Q: What does PBEsol+D3(BJ) give for AsOF (P2$_{1}$) (initial structure: P21)?
A: The volume is 14.6 Å³ per atom.

When GaSe (P63mc) is measured, the band gap is 3.0 eV (film, 2 layers, 77 K, scanning tunnelling spectroscopy).
Task: estimate the HSE06+D3(BJ) result for delta-GaSe (P6$_{3}$mc).
Answer: calculated smallest direct gap 1.853 eV

Q: What does r2SCAN+D3(BJ) give for TaW3SSe7 (P3m1)?
A: The volume is 20.6 Å³ per atom.

Task: estimate the DFT (PBEsol) result for SrAu$_{5}$ (P6/mmm).
Answer: formation energy -0.44 eV per atom

Task: estimate the DFT (PBEsol) result for HfNiPb (Pnma).
Answer: volume 18.4 Å³ per atom

Task: estimate the DFT (r2SCAN) result for CaCrRh$_{2}$ (P4/mmm).
Answer: elastic constant C12 70.48 GPa, elastic constant C13 93.71 GPa, elastic constant C33 172.4 GPa, elastic constant C44 49.15 GPa, largest spin moment on one atom 2.767 μB and Poisson's ratio (Hill average) 0.322

Q: What does r2SCAN+rVV10 give for C$_{2}$H$_{6}$Cl$_{5}$TaTe (Cmc2$_{1}$) (at a pressure of 3 GPa) (remark: doubtful)?
A: The electron effective mass is 3.04 electron masses.

Task: estimate the DFT (PBEsol) result for Ca2RuNbO6 (C2/m).
Answer: formation energy -2.53 eV per atom

Q: What does DFT (r2SCAN) give for CaSe$_{2}$O$_{5}$ (C2/c) (remark: doubtful: it includes the strain energy of another functional's geometry)?
A: The formation energy is -1.59 eV per atom.

Task: estimate the SevenNet-0 (machine-learned potential) result for AlCo5Ni4 (P3m1).
Answer: formation energy -0.01 eV per atom

Q: What does DFT (PBEsol) give for Sn2PbSi5 (Cmm2)?
A: The formation energy is 0.23 eV per atom.

Q: What does hybrid DFT (HSE06) give for Li3POSe3 (Cm) (remark: doubtful: it includes the strain energy of another functional's geometry)?
A: The formation energy is -1.24 eV per atom.